PBE+D3(BJ) run on Be2Br3Cl (Cm) finished: mass density = 3.188 g/cm³, ⟨d_NN⟩ = 2.107 Å, a-axis length = 11.69 Å, unit-cell parameter b = 5.416 Å, lattice parameter c = 5.448 Å, conventional unit-cell parameter β = 117.7 degrees
r²SCAN run on BiSbSTe₂ (Cm) finished: mass density = 6.361 g/cm³, ⟨d_NN⟩ = 2.895 Å, a-axis length = 20.98 Å, unit-cell parameter b = 4.233 Å, lattice parameter c = 7.334 Å, conventional unit-cell parameter β = 97.74 degrees
PBEsol run on In3GaAl4P6As2 (Pm) finished: mass density = 3.906 g/cm³, ⟨d_NN⟩ = 2.422 Å, a-axis length = 6.947 Å, unit-cell parameter b = 4.007 Å, lattice parameter c = 13.30 Å, conventional unit-cell parameter β = 99.99 degrees
PBE run on La₂AsN (P4/mmm) finished: mass density = 6.163 g/cm³, ⟨d_NN⟩ = 2.907 Å, mean separation ⟨d⟩ between nitrogen and its 6 closest neighbors = 2.912 Å, mean separation ⟨d⟩ between arsenic and its 6 closest neighbors = 2.912 Å
r²SCAN run on SrCaCd₄Sb₄ (C2/m) finished: mass density = 5.911 g/cm³, ⟨d_NN⟩ = 2.965 Å, a-axis length = 17.54 Å, unit-cell parameter b = 4.720 Å, lattice parameter c = 8.163 Å, conventional unit-cell parameter β = 117.7 degrees
PBEsol run on Fe₃Co₂Ni₃ (Pm) finished: mass density = 8.994 g/cm³, ⟨d_NN⟩ = 2.437 Å, a-axis length = 4.915 Å, unit-cell parameter b = 4.037 Å, lattice parameter c = 4.929 Å, conventional unit-cell parameter β = 119.4 degrees
PBEsol run on LaLu2YO6 (Pm) finished: mass density = 8.225 g/cm³, ⟨d_NN⟩ = 2.222 Å, a-axis length = 5.805 Å, unit-cell parameter b = 3.633 Å, lattice parameter c = 6.450 Å, conventional unit-cell parameter β = 90.69 degrees
PBEsol run on HfZr₃Ge₂Si₆ (C2) finished: mass density = 6.443 g/cm³, ⟨d_NN⟩ = 2.656 Å, a-axis length = 8.971 Å, unit-cell parameter b = 8.660 Å, lattice parameter c = 5.082 Å, conventional unit-cell parameter β = 90.00 degrees
PBE run on In₃Al₃AsP₂Bi₃ (Cm) finished: mass density = 5.452 g/cm³, ⟨d_NN⟩ = 2.549 Å, a-axis length = 7.639 Å, unit-cell parameter b = 13.23 Å, lattice parameter c = 7.604 Å, conventional unit-cell parameter β = 109.5 degrees
r²SCAN run on CuNiCo₄S₈ (F4̄3m) finished: mass density = 4.972 g/cm³, ⟨d_NN⟩ = 2.208 Å, a-axis length = 9.363 Å, mean separation ⟨d⟩ between copper and its 4 closest neighbors = 2.222 Å, mean separation ⟨d⟩ between nickel and its 4 closest neighbors = 2.176 Å
PBEsol run on MgY₂GeSb (Pmc2₁) finished: mass density = 5.608 g/cm³, ⟨d_NN⟩ = 2.861 Å, a-axis length = 4.263 Å, unit-cell parameter b = 7.438 Å, lattice parameter c = 7.406 Å, mean Ge NN distance = 2.794 Å
PBE run on Ga₃AsP₂ (Cc) finished: mass density = 4.406 g/cm³, ⟨d_NN⟩ = 2.398 Å, a-axis length = 6.835 Å, unit-cell parameter b = 11.84 Å, lattice parameter c = 6.834 Å, conventional unit-cell parameter β = 109.4 degrees
PBEsol run on Y₃AlIn₂N₆ (P3m1) finished: mass density = 5.349 g/cm³, ⟨d_NN⟩ = 2.121 Å, a-axis length = 3.608 Å, lattice parameter c = 16.72 Å, mean separation ⟨d⟩ between aluminum and its 4 closest neighbors = 2.053 Å, mean separation ⟨d⟩ between indium and its 4 closest neighbors = 2.177 Å
PBE run on SrCaPb₂Ti₄O₁₂ (I4/mmm) finished: mass density = 6.290 g/cm³, ⟨d_NN⟩ = 2.122 Å, a-axis length = 5.568 Å, lattice parameter c = 15.76 Å, mean separation ⟨d⟩ between strontium and its 12 closest neighbors = 2.762 Å, mean separation ⟨d⟩ between calcium and its 12 closest neighbors = 2.746 Å
PBEsol run on In₂GaAl₃P₃As₃ (Cm) finished: mass density = 4.168 g/cm³, ⟨d_NN⟩ = 2.415 Å, a-axis length = 6.991 Å, unit-cell parameter b = 12.11 Å, lattice parameter c = 6.968 Å, conventional unit-cell parameter β = 109.5 degrees
LDA run on ScGaAlInO₆ (R3) finished: mass density = 5.797 g/cm³, ⟨d_NN⟩ = 1.929 Å, a-axis length = 5.113 Å, lattice parameter c = 13.38 Å, mean separation ⟨d⟩ between aluminum and its 6 closest neighbors = 1.920 Å, mean separation ⟨d⟩ between indium and its 6 closest neighbors = 2.161 Å
r²SCAN run on W₃Au (Fm3̄m) (remark: doubtful) finished: mass density = 19.00 g/cm³
PBEsol run on HfZrGeSiO8 (I-4) finished: mass density = 6.871 g/cm³, ⟨d_NN⟩ = 1.788 Å, a-axis length = 4.794 Å, lattice parameter c = 10.48 Å, mean separation ⟨d⟩ between zirconium and its 8 closest neighbors = 2.203 Å, mean separation ⟨d⟩ between hafnium and its 8 closest neighbors = 2.184 Å
PBE run on NaGaSi₂O₆ clinopyroxene finished: mass density = 3.730 g/cm³, ⟨d_NN⟩ = 1.740 Å, a-axis length = 9.718 Å, unit-cell parameter b = 8.828 Å, lattice parameter c = 5.342 Å, conventional unit-cell parameter β = 107.9 degrees [experimental value: a = 9.555, b = 8.701, c = 5.269 Å (single crystal, 295 K, single-crystal X-ray diffraction, on the paper's own axes)]
r²SCAN+D3(BJ) run on H₅As₂PO₁₀ (P1̄) finished: mass density = 3.384 g/cm³, ⟨d_NN⟩ = 1.299 Å, a-axis length = 4.538 Å, unit-cell parameter b = 5.619 Å, lattice parameter c = 7.039 Å, mean separation ⟨d⟩ between arsenic and its 4 closest neighbors = 1.704 Å
PBEsol run on Si3GeC2 (Cm) finished: mass density = 3.768 g/cm³, ⟨d_NN⟩ = 1.994 Å, mean separation ⟨d⟩ between germanium and its 4 closest neighbors = 2.225 Å, mean separation ⟨d⟩ between carbon and its 4 closest neighbors = 1.941 Å
PBE run on Zn₄TeSe₂O (P4̄2m) finished: mass density = 5.396 g/cm³, ⟨d_NN⟩ = 2.266 Å, a-axis length = 5.562 Å, lattice parameter c = 5.600 Å, mean separation ⟨d⟩ between selenium and its 4 closest neighbors = 2.502 Å, mean separation ⟨d⟩ between oxygen and its 4 closest neighbors = 2.105 Å
PBE run on Ga₄PNAs₂ (Pm) finished: mass density = 4.968 g/cm³, ⟨d_NN⟩ = 2.215 Å, a-axis length = 6.599 Å, unit-cell parameter b = 3.820 Å, lattice parameter c = 6.652 Å, conventional unit-cell parameter β = 109.2 degrees
PBEsol run on Sn₃MgO₄ (P1̄) finished: mass density = 5.417 g/cm³, ⟨d_NN⟩ = 2.093 Å, a-axis length = 5.935 Å, unit-cell parameter b = 6.012 Å, lattice parameter c = 7.842 Å, mean separation ⟨d⟩ between magnesium and its 4 closest neighbors = 2.003 Å
LDA run on Ba₄Zr₃PbO₁₂ (Im3̄m) finished: mass density = 6.950 g/cm³, ⟨d_NN⟩ = 2.246 Å, a-axis length = 8.359 Å, mean separation ⟨d⟩ between zirconium and its 6 closest neighbors = 2.076 Å, mean separation ⟨d⟩ between lead and its 6 closest neighbors = 2.131 Å
PBEsol run on Ba2SrCl6 (P-62m) finished: mass density = 3.961 g/cm³, ⟨d_NN⟩ = 3.065 Å, a-axis length = 7.932 Å, lattice parameter c = 4.423 Å, mean separation ⟨d⟩ between barium and its 9 closest neighbors = 3.193 Å, mean separation ⟨d⟩ between strontium and its 9 closest neighbors = 3.047 Å
PBEsol run on TaNb₂Co₃Ge₂Si (Amm2) finished: mass density = 9.779 g/cm³, ⟨d_NN⟩ = 2.437 Å, a-axis length = 3.665 Å, unit-cell parameter b = 10.74 Å, lattice parameter c = 6.185 Å, mean separation ⟨d⟩ between niobium and its 15 closest neighbors = 2.877 Å
PBEsol run on TiSiN2O (Cc) finished: mass density = 2.823 g/cm³, ⟨d_NN⟩ = 1.711 Å, a-axis length = 9.552 Å, unit-cell parameter b = 5.807 Å, lattice parameter c = 5.089 Å, conventional unit-cell parameter β = 90.11 degrees
PBE+D3(BJ) run on As₄S₂Se₂Br₃Cl (Pm) finished: mass density = 4.583 g/cm³, ⟨d_NN⟩ = 2.509 Å, a-axis length = 8.041 Å, unit-cell parameter b = 3.714 Å, lattice parameter c = 9.672 Å, conventional unit-cell parameter β = 91.64 degrees
PBEsol run on TaNb₂AsP₂ (Cm) finished: mass density = 8.690 g/cm³, ⟨d_NN⟩ = 2.526 Å, a-axis length = 11.86 Å, unit-cell parameter b = 3.353 Å, lattice parameter c = 10.09 Å, conventional unit-cell parameter β = 106.4 degrees
PBE run on RuCoPd₂Si₈ (R3̄m) finished: mass density = 5.490 g/cm³, ⟨d_NN⟩ = 2.395 Å, a-axis length = 3.951 Å, lattice parameter c = 40.09 Å, mean separation ⟨d⟩ between palladium and its 8 closest neighbors = 2.502 Å
r²SCAN run on Ge2BiSbS5 (Cm) finished: mass density = 4.758 g/cm³, ⟨d_NN⟩ = 2.490 Å, a-axis length = 12.37 Å, unit-cell parameter b = 5.528 Å, lattice parameter c = 8.650 Å, conventional unit-cell parameter β = 131.3 degrees